First-principles data

Ta3Mo4 (C2/m)
functional: GGA-PBE
calculated electronic band gap: 0.0 eV

Ni3Sn3Sb (Cm)
functional: PET-OMat-S (machine-learned potential)
remark: without LO-TO splitting
top zone-centre optical mode: 240 cm-1

tetragonal rutile SnO2, at 12 GPa
functional: DFT-LDA
cell volume per atom: 11 Å³ per atom
experiment: SnO2 (P42/mnm) at ambient pressure: volume = 11.92 Å³/atom (diffraction)

Ti4WC5 (R-3m), +2% uniaxial strain along [0001]
functional: GGA-PBEsol
cell volume per atom: 10 Å³ per atom

LiAgCl2 (R-3m)
functional: HSE06+D4
calculated electronic band gap: 4.1 eV

Ag3Cu3Sn2 (Pmm2)
functional: r²SCAN
DOS near EF (about ±0.2 eV): 0.260 states/eV per atom

GeSi2O6 (C2), +2% biaxial strain in the (001) plane, other dimensions held
functional: GGA-PBE
me*: 0.55 m_0

In5GaSb6 (P3m1)
functional: B3LYP
remark: doubtful: the run may have ended in a false, metastable or unconverged electronic or spin state
calculated minimum direct band gap: 0.411 eV

orthorhombic NbTaS5 (Amm2)
functional: GGA-PBE
cell volume per atom: 25 Å³ per atom

rhombohedral Al4C3 (R-3m), +3% (0001) biaxial strain
functional: PET-MAD-S 1.6+D3(BJ) (machine-learned potential)
cell volume per atom: 12 Å³ per atom
experiment: unstrained Al4C3 (R-3m): volume = 11.42 Å³/atom (diffraction)

tetragonal ordered Hf0.75Zr0.25O2 (P-42m)
functional: SevenNet-l3i5 (machine-learned potential)
formation energy per atom: -3.5 eV atom⁻¹

zinc blende AlAs (F-43m)
functional: GGA-PBE
me*: 0.33 m_0
experiment: electron mass = 0.35 m_e (density-of-states, approximate)